[PBE] rhombohedral MnVO3 (R-3, rhombohedral): magnetic moment per atom = 0.80 μ_B/atom
[PBEsol] monoclinic SiGe5P8 (Pm, monoclinic): volume per atom = 22.2 Å³ per atom
[PBEsol] rhombohedral Pb2HfTiO6 (R3m, rhombohedral), +0.5% (11-20) biaxial strain: CBM effective mass = 1.09 m_0
[PET-OMat-S (machine-learned potential)] rhombohedral Al4Ga3Sb5As2 (R3m, rhombohedral): elastic stiffness coefficient c44 = 26.06 GPa, Poisson's ratio νH in the Hill approximation = 0.254, empirical-model Hv = 4.414 GPa, polycrystalline longitudinal sound velocity = 4.445 km s⁻¹, shear sound speed (polycrystalline) = 2.552 km s⁻¹, Debye temperature from elastic wave velocities = 276.5 K
[SevenNet-l3i5 (machine-learned potential)] orthorhombic MnRh2NiAl4 (Cmmm, orthorhombic): volume per atom = 13.2 Å³ per atom
[mBJ] orthorhombic Na2Bi2S3Se (Imm2, orthorhombic), [001] axis strained uniaxially by -0.8% (remark: doubtful: the k-points may have missed a band edge, or a crossing of bands): calculated VBM–CBM gap = 1.15 eV
[PBE] monoclinic AlInN2 (Cm, monoclinic): average distance from the Al site to its 4 nearest neighbors = 1.946 Å
[PBE+D3(BJ)] hexagonal MoTaS3Se (P-6m2, hexagonal): density = 6.700 g cm⁻³, mean nearest-neighbor separation = 2.455 Å, unit cell dimension a = 3.257 Å, c-axis length = 24.40 Å, average distance from the Ta site to its 6 nearest neighbors = 2.509 Å
[SCAN] monoclinic Ti2CN (C2/m, monoclinic), R-3m ordering (remark: doubtful: it includes the strain energy of another functional's geometry): energy relative to the C2/m ordering = 0.383 meV per atom
[PET-OMat-S+D3(BJ) (machine-learned potential)] S (P3221), at 3 GPa: volume per atom = 19.7 Å³ per atom; vs experimental value: S (Fddd) at ambient pressure: volume 25.76 Å³/atom (298 K, diffraction)
[PET-OMat-S (machine-learned potential)] Nb4CrN5 (R-3m): volume per atom = 10.6 Å³ per atom
[PET-OMAD-S (machine-learned potential)] luzonite-type AlGa3As4: volume per atom = 22.8 Å³ per atom
[PBEsol] hexagonal CuHg3 (P63/mmc, hexagonal): calculated VBM–CBM gap = 0.00 eV
[PBE] Ni: density of states within about 0.2 eV of the Fermi energy = 1.689 states/eV per atom, mean carrier speed at the Fermi energy = 2.826 10⁵ m/s, spin polarization near EF = -79.50 %, maximum spin magnetic moment on a single atom = 0.629 μ_B; vs experimental value: ordered moment 0.6 μB (for Ni, reduced to saturation at 0 K)
[LAK] monoclinic Sn3Si2 (Cm, monoclinic) (remark: doubtful: it includes the strain energy of another functional's geometry): enthalpy of formation = 0.16 eV atom⁻¹
[PBE] thortveitite-type Y2Si2O7, -1.6% (100) biaxial strain: CBM effective mass = 0.53 m_0